Calculated properties

With r2SCAN+D3(BJ), we obtain for Ga1 In3 Se2 Te2 in No. 160 (-1.2% equibiaxial strain in (0001)) a volume per atom of 30.8 Å³ per atom.
Calculations on Al2 C2 Cr3 Mo1 in No. 156 (+1% equibiaxial strain in (10-10)) with PET-OMat-S (machine-learned potential) yield a volume per atom of 11.9 Å³ per atom.
Calculations on silicon in No. 12 (+3.6% equibiaxial strain in (010)) with hybrid DFT (HSE06) yield a volume per atom of 22.1 Å³ per atom. Experimentally, unstrained Si (Fd-3m) has a volume of 20.02 Å³/atom (300 K, diffraction).
Calculations on Co1 Cu5 Pd3 Pt1 in No. 25 with hybrid DFT (HSE06) yield a volume per atom of 13.3 Å³ per atom.
Calculations on BiS2 in C2/m with DFT (r2SCAN) yield a volume per atom of 25.0 Å³ per atom.
Calculations on Ta2Co2AlAs in I-42d with DFT (r2SCAN) yield a volume per atom of 15.3 Å³ per atom.
With PET-OMat-S (machine-learned potential), we obtain for Ag1 Co1 Ru1 V1 in No. 47 a volume per atom of 13.6 Å³ per atom.
Calculations on Nb1 O8 Sc1 Ta1 Y1 in No. 3 with DFT (r2SCAN) yield a volume per atom of 12.2 Å³ per atom.
Calculations on Co2Cu4AgPt in Pmm2 with EAM (force field) yield a volume per atom of 12.7 Å³ per atom.
Calculations on TaVS2Se2 in R3m with r2SCAN+D3(BJ) yield a volume per atom of 19.7 Å³ per atom.
With DFT (r2SCAN), we obtain for ReFe2Al in F-43m a volume per atom of 12.9 Å³ per atom.
With r2SCAN+rVV10, we obtain for Mo1 Se1 Te1 in No. 8 a volume per atom of 23.3 Å³ per atom.
With hybrid DFT (HSE06), we obtain for Hf1 Pd1 Sc2 in No. 123 a volume per atom of 20.7 Å³ per atom.
With MACE-MPA-0 (machine-learned potential), we obtain for TiTaFeCo in F-43m a volume per atom of 13.8 Å³ per atom.
With PET-OMat-S (machine-learned potential), we obtain for Mg1 Mn1 Si1 in No. 129 (-1.2% uniaxial deformation along [001]) a volume per atom of 15.4 Å³ per atom.
With DFT-PBEsol, we obtain for Al3 B1 N5 Sc1 in No. 160 a volume per atom of 10.3 Å³ per atom.
Calculations on palladium in No. 225 (-1.5% equibiaxial strain in (111)) with MEAM (force field) yield a volume per atom of 14.5 Å³ per atom. Measurements on unstrained Pd (Fm-3m) find a volume of 14.71 Å³/atom (diffraction).
Calculations on As1 Co2 Ga1 Nb2 in No. 122 with DFT-PBEsol yield a volume per atom of 14.9 Å³ per atom.
With SevenNet-0 (machine-learned potential), we obtain for Ni2Pd2Cu in Cmcm a volume per atom of 12.9 Å³ per atom.
Calculations on Bi2 Ge1 S2 Te2 in No. 44 (pressure: 2 GPa) with DFT (r2SCAN) yield a volume per atom of 28.9 Å³ per atom.
Calculations on Cu2 O5 Sr2 in No. 55 (-3% uniaxial deformation along [001]) with r2SCAN+D3(BJ) yield a volume per atom of 12.0 Å³ per atom.
Calculations on C2 La1 Zr1 in No. 166 with DFT-PBEsol yield a volume per atom of 15.8 Å³ per atom.
Calculations on Co1 Nb5 W4 in No. 123 (+1.5% equibiaxial strain in (100)) with hybrid DFT (HSE06) (remark: not the ground state; doubtful) yield a volume per atom of 16.5 Å³ per atom.
With DFT-PBEsol, we obtain for Ni1 Pd1 Pt4 in No. 65 a volume per atom of 14.5 Å³ per atom.